Task: estimate the GGA-PBEsol result for Fr6Se2IBr (space group P-6m2).
Answer: energy of formation -1.1 eV per atom

Q: What does CHGNet 0.3.0+D3(BJ) (machine-learned potential) give for delta-gallium monoselenide (space group P6₃mc)?
A: The volume is 24 Å³ per atom.
Experimentally, GaSe (P63mc) has a volume of 24.41 Å³/atom (diffraction).